Within DFT-r2SCAN, Sr2Ge2F (space group C2/m) is found to have a volume of 25 Å³ per atom.

Tl4CsI5 (space group Cmcm) was studied in DFT-PBE, where its magnetic moment equals 0.0 μB per atom.

Within r2SCAN+U, Co2SrBaO4 (space group I-4) is found to have a density of 5.65 g/cm³.

La2SeCl2F2 (space group R-3m) was studied in DFT-HSE06, where its theoretical band gap equals 3.7 eV.

MnCuTlS2 (space group Cc) was studied in DFT-r2SCAN, where its volume equals 22 Å³ per atom.

BeSm2SrO5 (space group Pna2_1) was studied in DFT-HSE06 (remark: 4f moments left out), where its magnetic moment equals 0.0 μB per atom.

Within r2SCAN+rVV10, GdBa2Cl7 (space group P2_1/c) (remark: the magnetic order is undecided) is found to have a magnetic moment of 0.7 μB per atom.

Te7SCl2 (space group P1) was studied in r2SCAN+D4, where its magnetic moment equals 0.0 μB per atom.

Ca2SrP2 (space group P-3m1) was studied in LAK, where its formation energy equals -1.3 eV per atom.

calcium fluorochloride (CaClF) (space group Pnma) was studied in DFT-PBE, where its volume equals 21 Å³ per atom. When CaClF (P4/nmm) is measured, the volume is 17.23 Å³/atom (diffraction).

Be3Ni (space group I4/mmm) (spin-unpolarized) was studied in DFT-r2SCAN, where its theoretical band gap equals 0.0 eV.

YBiO4 (space group P2/c) was studied in DFT-HSE06, where its theoretical least direct gap equals 2.22 eV.

Within DFT-PBE, Ti3MgN (space group Pm-3m) is found to have a volume of 15 Å³ per atom.

Within DD-r2SCANH with spin-orbit coupling, strontium yttrium tantalate (Sr2YTaO6) (space group R-3) is found to have a theoretical band gap of 6.5 eV. Experimentally, Sr2YTaO6 (P21/c) has a band gap of 4.7 eV (powder, diffuse reflectance).

Ca3SrSi2 (space group I-42d) was studied in DFT-r2SCAN, where its formation energy equals -0.5 eV per atom.

Within r2SCAN+rVV10, SnCaN2 (space group R-3m) is found to have a magnetic moment of 0.0 μB per atom.

lithium hydroxide (LiOH) (space group P3_112) was studied in optB86b-vdW, where its formation energy equals -1.5 eV per atom. In the lab, LiOH (P4/nmm) shows a formation enthalpy of -115.84 kcal/mol (298.15 K).

Within r2SCAN+U, Ni3Mg2O8 (space group P2/m) is found to have a theoretical band gap of 1.5 eV.

Mn3CdS4 (space group Pmn2_1) was studied in DFT-r2SCAN, where its formation energy equals -1.0 eV per atom.

Ga2Ir2Y (space group P4/nmm) was studied in DFT-PBE, where its density equals 11.10 g/cm³, its energy above competing phases equals -8 meV/atom, its cohesive energy equals 5.53 eV/atom and its states at Fermi level equals 0.45 per eV per atom.

Within HSEsol, Be4Na2SiAs2 (space group I4/mmm) is found to have a volume of 15 Å³ per atom.

Within r2SCAN+rVV10, TcVI6 (space group Pmn2_1) is found to have a spin polarisation of a current along its best direction of 0.0 %, a largest altermagnetic splitting of 0.00 eV, a mean altermagnetic splitting of 0.000 eV and a lead of the best altermagnetic order over the best other of -3.0 meV per magnetic atom.

Within r2SCAN+U, Co2NiNaO6 (space group C2/m) is found to have a largest atomic moment of 0.96 μB, a magnetisation of 0.00 T and a lead of parallel spins over the best other order of -27 meV per magnetic atom.

Within r2SCAN+rVV10, TiWC2 (space group R-3m) is found to have a formation energy of -0.5 eV per atom.